compound	symmetry	theory	calculated VBM–CBM gap [eV]	observed
zincblende BP	F-43m	HSE06 hybrid DFT	1.95	band gap = 2.0 eV (300 K)
RuIrTeO6	P2_1/c	r²SCAN+rVV10	0.00	-